Calculated properties

triclinic Ag<sub>2</sub>HgSnS<sub>2</sub>TeSe (#1) by DFT (PBEsol) -> formation energy -0.2 eV per atom
triclinic PbSi<sub>3</sub>Ge<sub>8</sub> (#1) by r2SCAN meta-GGA -> mean distance from Si to its 4 nearest neighbours 2.421 Å
tetragonal Mg<sub>2</sub>Y (#139) by r2SCAN meta-GGA -> formation energy -0.1 eV per atom [experiment: Mg2Y (P63/mmc): formation enthalpy = -36.01 kJ/mol (calorimetry)]
cubic MgTiAuAg (#216) by PET-MAD-S 1.6 (machine-learned potential) -> volume 17 Å³ per atom
Na3TeF (Pm-3m), at 2 GPa by QSGW -> theoretical smallest direct gap 5.495 eV
tetragonal RbLiWO<sub>4</sub> (#82) by PET-OMat-S (machine-learned potential) -> bulk modulus 19 GPa
tetragonal Ga<sub>4</sub>Al<sub>2</sub>P<sub>3</sub>As<sub>3</sub> (#115), ε_[100] = +4.5%, uniaxial by DFT (PBEsol) -> lowest optical phonon at the zone centre (negative if imaginary) 57.65 cm⁻¹
cubic ordered Mg<sub>1.75</sub>Zn<sub>0.25</sub>Ge (#215) by DFT (PBEsol) (remark: doubtful: the cell and its end members may not have kept one structure) -> energy of mixing from Mg2Ge and Zn2Ge in the Fm-3m structure 9.031 meV/atom